Benchmark for Ca2InNbO6 (P21/c)

Volume: calculated: r2SCANh 12.39 Å³/atom; revPBE+D3 12.56 Å³/atom; revPBE 13.09 Å³/atom; PBE 12.82 Å³/atom; r2SCAN0 12.27 Å³/atom; r2SCAN+D3 12.37 Å³/atom; HSE06+D3 12.13 Å³/atom; PBE0 12.44 Å³/atom; LDA 11.99 Å³/atom; PBEsol 12.37 Å³/atom; HSE06 12.45 Å³/atom; r2SCAN 12.49 Å³/atom; RPBE 13.19 Å³/atom; BLYP 13.17 Å³/atom | expt.: 12.52 Å³/atom (diffraction)